{"formula": "ScGa7", "sg": "Fm-3m", "xc": "r²SCAN", "interband imaginary permittivity ε″ at 0.5 eV": 187, "interband imaginary permittivity ε″ at 0.75 eV": 126, "interband imaginary permittivity ε″ at 1 eV": 73, "interband imaginary permittivity ε″ at 1.25 eV": 53, "interband imaginary permittivity ε″ at 1.5 eV": 42, "interband imaginary permittivity ε″ at 2 eV": 24}
{"formula": "CuGaCrO4", "sg": "P4122", "xc": "r²SCAN+U", "VB1–VB2 splitting in the spin channel of the VBM [eV]": 0.00}
{"formula": "Hf2ZrNi4Ge2Si2", "sg": "Immm", "xc": "r²SCAN", "nearest-neighbour bond length d(Ni–Si) [Å]": 2.35, "nearest-neighbour bond length d(Ni–Ge) [Å]": 2.40, "nearest-neighbour bond length d(Hf–Ni) [Å]": 2.73, "nearest-neighbour bond length d(Zr–Si) [Å]": 2.73}
{"formula": "RhIrCuGa", "sg": "F-43m", "xc": "r²SCAN", "volume [Å3/atom]": 13}
{"formula": "Hg3S2ICl", "sg": "C2/m", "xc": "r²SCAN+rVV10", "average QTAIM charge of Hg [e]": 0.62, "average QTAIM charge of S [e]": -0.39, "average QTAIM charge of I [e]": -0.44, "average QTAIM charge of Cl [e]": -0.63}
{"formula": "C6H4N2S3", "sg": "Cc", "xc": "r²SCAN+rVV10", "C 2p orbital occupancy per atom": 2.7, "barycentre of the filled part of the C 2p band referenced to the valence band edge E_v [eV]": -4.89, "H 1s orbital occupancy per atom": 0.7, "barycentre of the filled part of the H 1s band referenced to the valence band edge E_v [eV]": -6.40, "N 2p orbital occupancy per atom": 3.5, "barycentre of the filled part of the N 2p band referenced to the valence band edge E_v [eV]": -3.67}
{"formula": "C15H18N2O4S", "sg": "P-1", "xc": "r²SCAN+rVV10", "distance to the convex hull [meV per atom]": 157, "E_coh [eV per atom]": 4.83, "crystallographic density D_x [g/cm3]": 1.48}
{"formula": "RbTlS4", "sg": "P1", "xc": "r²SCAN+rVV10", "effective mass of electrons [m_0]": 0.84}
{"formula": "CaH4C4O6", "sg": "C2221", "xc": "r²SCAN", "Ca-site V_zz [×10²¹ V/m²]": -2.74, "quadrupole asymmetry parameter for calcium": 0.14, "absolute value of the nuclear quadrupole coupling constant of calcium [MHz]": 2.70, "highest-frequency Ca NQR line [MHz]": 0.578}
{"formula": "K2TiSi3O9", "sg": "R3", "experiment": "volume 14.32 Å³/atom (diffraction)", "xc": "r²SCAN", "volume [Å3/atom]": 14}
{"formula": "FrNiI3", "sg": "P63/mmc", "xc": "r²SCAN+U+rVV10", "max. atomic-sphere spin moment m_s [μ_B]": 1.54, "energy of the lowest competing magnetic order relative to the lowest altermagnetic order [meV per magnetic atom]": -2.6}
{"formula": "Sr3ZnNiO6", "sg": "R-3c", "xc": "r²SCAN+U", "rigidity modulus [GPa]": 67.5, "Young's modulus [GPa]": 172, "Poisson's coefficient ν": 0.28, "crystallographic density D_x [g/cm3]": 5.68, "bulk modulus [GPa]": 128, "Ranganathan–Ostoja-Starzewski anisotropy index": 0.34}